| Crystal | Symmetry | System | Functional | Remark | Result | measured |
|---|---|---|---|---|---|---|
| Ga3As2Sb | Imm2 | (010) surface, 18.5 Å film | PBEsol | - | electron affinity 4.06 eV | - |
| Sn3Si7 | Cm | neutral Sn vacancy (site 1 of 3), 30-atom cell | r2SCAN | - | mean outward shift of the defect site's first shell of neighbours -0.391 Å; largest shift of a host atom 0.547 Å | - |
| orthorhombic Ta₂WMoAl₁₂ | Pmmm, orthorhombic | neutral missing Al atom (site 6 of 6), supercell of 32 atoms | LAK | doubtful | density of states within about 0.4 eV of the Fermi level 0.167 states/eV per atom | - |
| trigonal Ge₅C | P3m1, trigonal | neutral interstitial H, supercell of 24 atoms | LDA | - | density of states within about 0.4 eV of the Fermi level 0.160 states/eV per atom | - |
| tetragonal Bi₂O₂Te (bismuth oxytelluride) | I4/mmm, tetragonal | (101) face, 3.8 Å thick film | PBEsol | - | mean distance to the nearest neighbour 2.315 Å; distance between the film's outermost nuclei 1.951 Å; shortest distance between two atoms 2.120 Å | - |
| hexagonal tungstia | P6/mmm, hexagonal | - | PBEsol | - | lattice constant a 7.403 Å; lattice constant c 3.808 Å; density 6.389 g/cm³; mean distance to the nearest neighbour 1.905 Å; shortest distance between two atoms 1.904 Å | a = 7.298, c = 3.899 Å (diffraction); WO3 (P21/c): density = 7.16 g/cm³ (specific gravity) |
| Zn6S4SeTe | P3m1 | neutral Zn vacancy (site 4 of 6), 36-atom cell | PBEsol | - | mean outward shift of the defect site's first shell of neighbours -0.257 Å; largest shift of a host atom 0.302 Å | - |
| monoclinic SnSi₇ | Cm, monoclinic | - | PBEsol | doubtful: the gap is so narrow that the bands may be crossed or inverted | calculated band gap 0.05 eV | - |
| monoclinic Ga₂AlP₃ | Cm, monoclinic | neutral missing Ga atom, supercell of 30 atoms | r2SCAN | - | mean outward shift of the defect site's first shell of neighbours -0.013 Å; largest shift of a host atom 0.033 Å | - |
| tetragonal SrCaPBr | P4/mmm, tetragonal | - | SevenNet-l3i5 (machine-learned potential) | - | volume 28.7 Å³/atom | - |
| In2GaAlN4 | Pm | neutral Ga vacancy, 32-atom cell, from the pure elements | SevenNet-l3i5 (machine-learned potential) | - | defect formation energy 6.71 eV | - |
| kochkarite (PbBi₄Te₇) | - | neutral missing Bi atom (site 2 of 2), relative to the pure elements, supercell of 36 atoms | LDA | doubtful: it includes the strain energy of another functional's geometry | defect formation energy 2.87 eV | - |
| triclinic Ge₃Si₇ | P1, triclinic | neutral interstitial H, supercell size: 30 atoms, chemical potential limit: Ge-rich | RPBE | doubtful: it includes the strain energy of another functional's geometry | defect formation energy 1.72 eV | - |
| (110) indium monoantimonide-I surface | - | 13.8 Å thick film | HSE06 | - | electron affinity 3.72 eV | electron affinity = 4.59 eV (single crystal, (110) face, photoelectric threshold minus gap) |
| L12 HfAl3 | Pm-3m | (111) surface, 16.4 Å film | r2SCAN | - | density of states within about 0.2 eV of the Fermi level 0.354 states/eV per atom | - |
| (112̄0) trigonal InGa₂AsSb₂ surface | P3m1, trigonal | 8.6 Å thick film | PBE+D4 | doubtful: it includes the strain energy of another functional's geometry | surface energy 0.65 J/m2 | - |
| trigonal FeCo₂ | P3̄m1, trigonal | - | PBEsol | - | net moment 1.96 μB/atom | - |
| cubic Li₃TlTe₃ | Pm3̄m, cubic | - | LDA | doubtful | density of states within about 0.4 eV of the Fermi level 0.388 states/eV per atom | - |
| zinc-blende InP | F-43m | (110) surface, 16.7 Å film | LDA | - | calculated smallest direct gap 1.032 eV | bulk InP (F-43m): band gap = 1.35 eV (300 K) |
| rhombohedral CrSiTe₃ (chromium silicon tritelluride) | R3̄, rhombohedral | 2D form, 1 monolayer | r2SCAN | - | net moment 0.60 μB/atom | - |
| Ag3Cl2F | I4/mmm | - | PBEsol | doubtful: the cell and its end members may not have kept one structure | energy of mixing from AgF and AgCl in the Fm-3m structure -6.095 meV/atom | - |
| monoclinic In₂ScAlN₄ | Cm, monoclinic | - | PET-OMat-S+D3(BJ) (machine-learned potential) | - | volume 13.9 Å³/atom | - |
| (001) fcc platinum surface | - | 17.9 Å thick film | WC | doubtful: it includes the strain energy of another functional's geometry | surface energy 2.25 J/m2 | Pt (Fm-3m): mean surface energy = 2.49 J/m² (by extrapolating the liquid's surface tension to 0 K) |
| (100) monoclinic Au₂Cu₅ surface | C2/m, monoclinic | 8.7 Å thick film | PET-OMat-S (machine-learned potential) | - | surface energy 1.22 J/m2 | - |
| rhombohedral TlVC₂ | R3m, rhombohedral | - | PBE | - | volume 14.8 Å³/atom | - |
| orthorhombic MgSiN2 | Pna21 | (100) surface, 7.9 Å film | PBEsol | - | ionization energy 4.85 eV | - |
| HfPtGe2 | Pmn21 | - | PBEsol | - | volume 17.5 Å³/atom | - |
| (112̄0) rhombohedral CdHgTe₂ surface | R3m, rhombohedral | 9.4 Å thick film | r2SCAN | - | surface energy 0.20 J/m2 | - |
| (010) orthorhombic Ca₂GaSn surface | Amm2, orthorhombic | 4.5 Å thick film | LDA | - | density of states within about 0.2 eV of the Fermi level 0.616 states/eV per atom | - |
| orthorhombic TiSnS₄ | Imma, orthorhombic | - | MACE-MPA-0 (machine-learned potential) | - | volume 22.2 Å³/atom | - |
| monoclinic TaNbW₂ | P2/m, monoclinic | - | LDA | - | density of states within about 0.4 eV of the Fermi level 0.704 states/eV per atom | - |
| (101̄0) rhombohedral PtFe surface | R3̄m, rhombohedral | 3.9 Å thick film | PBE | - | work function 4.87 eV | - |